1. tetragonal Pb1 Ta2 (space group I4/mmm): HSEsol (remark: without LO-TO splitting) maximum zone-center phonon frequency (no LO-TO splitting) 169 cm⁻¹
2. rhombohedral Sb (space group R3̄m), applied [11̄00]–[0001] shear of +3.38%: DFT (r2SCAN) (remark: without LO-TO splitting) maximum zone-center phonon frequency (no LO-TO splitting) 158 cm⁻¹; vs measured: unstrained Sb (R-3m): highest zone-centre phonon = 150.8 cm⁻¹ (single crystal, 290 K, femtosecond pump-probe reflectivity)